ZnPbTe2 [R-3m] by PBE+SOC => V/N 30 Å^3/atom
MnCoAlSi [F-43m], +0.75% uniaxial strain along [111] by DFT-PBE => V/N 11 Å^3/atom
RuMoWO9 [P4mm], -1% (110) biaxial strain by DFT-PBEsol => V/N 13 Å^3/atom
Al6Cu2NiMn3 [P2/m], at 1.5 GPa by SevenNet-0 (machine-learned potential) => V/N 13 Å^3/atom
alpha-Ga4GeO8 [C2/m], -2% biaxial strain in the (010) plane by DFT-PBEsol => V/N 11 Å^3/atom [experimental value: unstrained Ga4GeO8 (C2/m): volume 10.84 Å³/atom (diffraction)]
ordered Mg0.25Zn0.75O [Amm2] by rigid-ion Morse (force field) => V/N 12 Å^3/atom
CuI [P4/nmm] by PBE+D3(BJ) => V/N 25 Å^3/atom [experimental value: CuI (F-43m): volume 27.74 Å³/atom (diffraction)]
Al8Co2InCa [Cmmm] by MACE-MPA-0 (machine-learned potential) => V/N 18 Å^3/atom